Calculated properties

DFT (r2SCAN) run on Zn6S5Se (#12) finished: density of states within about 0.4 eV of the Fermi energy = 0.197 states/eV per atom
vdW-DF-cx run on C2NbMo3 (P-3m1) (remark: doubtful: it includes the strain energy of another functional's geometry) finished: ΔH_f = -0.3 eV per atom
DFT (r2SCAN) run on Zn3Al (C2/m), +1% biaxial strain in the (010) plane finished: wavenumber of the lowest-lying optical phonon at the Brillouin zone centre (negative if imaginary) = 80.85 cm-1
r2SCAN+D4+SOC run on ZnAgRbS2 (#15) finished: theoretical smallest direct gap = 1.651 eV [experimental value: ZnAgRbS2 (alloy, I4/mmm): band gap 2.05 eV (UV-vis diffuse reflectance)]
DD-PBE0 run on sulfur (#12) finished: theoretical VBM–CBM gap = 1.6 eV [experimental value: S (native sulfur, Fddd): band gap 2.6 eV (approximate)]
HSE06+D3(BJ) run on SbTeCl (#12) finished: theoretical smallest direct gap = 1.515 eV
hybrid DFT (HSE06) run on Ag2KCs3P2 (#6) finished: conduction-band effective mass = 0.40 m_e
DFT (PBEsol) run on AlLa2Si2 (#71) (remark: without LO-TO splitting) finished: highest-frequency Γ mode without LO–TO splitting = 316 cm-1
hybrid DFT (HSE06) run on NaScTe2 (#113) (remark: without LO-TO splitting) finished: highest-frequency Γ mode without LO–TO splitting = 267 cm-1
HISS run on NbRb2CsSe3Te (#8) (remark: without LO-TO splitting) finished: highest-frequency Γ mode without LO–TO splitting = 330 cm-1
rMS-RPBEl run on Mg4PdAl (I422) finished: density of states within about 0.2 eV of the Fermi energy = 0.324 states/eV per atom
PET-MAD-S 1.6 (machine-learned potential) run on Sc2GaAlN4 (P4/mmm) finished: wavenumber of the lowest-lying optical phonon at the Brillouin zone centre (negative if imaginary) = 108.1 cm-1
DFT (PBEsol) run on TlRb5C2O6F2 (#6) (remark: doubtful) finished: hole effective mass (harmonic mean over directions) = 5.870 m_e
MGGAC run on IrCo3Nb4 (#139) finished: density of states within about 0.2 eV of the Fermi energy = 0.975 states/eV per atom
DFT (PBEsol) run on Fe2CaBa3Se9 (#156) (remark: not the ground state) finished: net spin moment = 0.0 μB/atom
B3LYP run on Cd3Se2S (Cmc21) finished: theoretical VBM–CBM gap = 2.0 eV
hybrid DFT (HSE06) run on C54 TiSi2 (Fddd), +1% biaxial strain in the (010) plane finished: density of states within about 0.2 eV of the Fermi energy = 0.290 states/eV per atom
DFT (PBEsol) run on YRh4CuGa2 (P4/mmm) finished: wavenumber of the lowest-lying optical phonon at the Brillouin zone centre (negative if imaginary) = 96.76 cm-1, e-ph resistivity at 300 K (I ∥ ab) = 13.99 uOhm cm, phonon-limited resistivity along the c axis at 300 K = 18.45 uOhm cm, electron-phonon coupling parameter = 0.163, 300 K electron mean free path = 12.46 nm
PET-MAD-S 1.6 (machine-learned potential) run on Cs2AuBr (Cmcm) finished: mean atomic volume = 45 Å^3/atom
r2SCAN+D3(BJ) run on 1T-HfS2 (P-3m1) (remark: without LO-TO splitting) finished: highest-frequency Γ mode without LO–TO splitting = 336 cm-1 [experimental value: highest zone-centre phonon 337.4 cm⁻¹ (1T, single crystal, 300 K, Raman scattering)]
rSCAN run on YLa2O3 (#164), +1.2% (0001) biaxial strain finished: mean atomic volume = 16 Å^3/atom
r2SCAN+D3(BJ) run on Ti2LaSi2N (#139), lattice parameters set to LaRu2Si2N values finished: density of states within about 0.2 eV of the Fermi energy = 0.979 states/eV per atom
DFT (r2SCAN) run on ordered Ta1.5Nb0.5Cr (#123) finished: mean atomic volume = 16 Å^3/atom
hybrid DFT (HSE06) run on In2SrBa2AsP3 (#8) finished: theoretical VBM–CBM gap = 0.9 eV
DFT (r2SCAN) run on Al7AsSb6 (#160) finished: conduction-band effective mass = 0.17 m_e
SevenNet-0+D3(BJ) (machine-learned potential) run on Be2HgCd2S5 (#160) (remark: without LO-TO splitting) finished: highest-frequency Γ mode without LO–TO splitting = 565 cm-1
PET-OMat-S (machine-learned potential) run on Pt5SiP (P4/mmm) finished: bulk modulus B = 215 GPa
DFT-LDA run on aluminum diboride (#191), uniaxial strain ∥ [0001]: +1% finished: theoretical VBM–CBM gap = 0.0 eV
TASK run on Al4TeSe3At4 (#1) (remark: doubtful) finished: hole effective mass (harmonic mean over directions) = 0.728 m_e
DFT (r2SCAN) run on WMnBaO6 (#149), uniaxial strain ∥ [11-20]: +2% finished: net spin moment = 0.3 μB/atom
DFT (PBEsol) run on Ga2Se2Te (I41md), +4.5% biaxial strain in the (100) plane, other dimensions held finished: wavenumber of the lowest-lying optical phonon at the Brillouin zone centre (negative if imaginary) = 30.43 cm-1, average high-frequency dielectric constant = 6.778, polarization-averaged long-wavelength refractive index = 2.603
optB88-vdW run on AlNi2 (#227) finished: theoretical VBM–CBM gap = 0.0 eV